Benchmark for Yb2Te5O13 (P-1)

Volume
- calculated, r2SCAN+D4: 14.9 Å³/atom
- calculated, DFT (r2SCAN): 15.25 Å³/atom
- calculated, r2SCAN+rVV10: 14.75 Å³/atom
- lab: 15.00 Å³/atom (diffraction)